LDA gives a two-dimensional crystal of 2H-gallium(II) sulfide (1-layer) an ionization potential of 6.5 eV. In the lab, GaS (P63/mmc) shows an ionisation energy of 6.5 eV (ultraviolet photoemission in ultrahigh vacuum). MACE-MPA-0 (machine-learned potential) predicts that LaGaO3 in I4/mcm has an energy of formation of -2.8 eV per atom. r2SCAN+D3(BJ)-ATM predicts that tetragonal AgC2ZnZr in I-4m2 has a density of states within about 0.2 eV of the Fermi level of 0.405 states/eV per atom. r²SCAN gives a neutral Si_i center in monoclinic ordered Sn0.25Si0.25Ge0.5 in Pm (cell size N_atoms = 24) a density of states within about 0.4 eV of the Fermi level of 0.124 states/eV per atom. PBEsol predicts that tetragonal BiLi2Mg in P4/mmm has an elastic constant C33 of 58.48 GPa, an elastic constant C44 of 25.14 GPa, a Poisson's ratio (Hill average) of 0.169, a longitudinal speed of sound in a polycrystal of 3.829 km/s, a transverse speed of sound in a polycrystal of 2.417 km/s and an elastic Debye temperature of 287.2 K. SevenNet-0 (machine-learned potential) gives CuOsO3 in R-3c a bulk modulus of 205 GPa. LDA predicts that a neutral V_Sn center (site 2 of 3) in triclinic HfS8Sn3 in P1 (cell size N_atoms = 24) (remark: doubtful) has a net spin moment of the cell of 0.125 μB and a largest spin moment on one atom of 0.043 μB. LDA predicts that cubic C3Ge5 in P-43m has a bulk modulus of 146 GPa.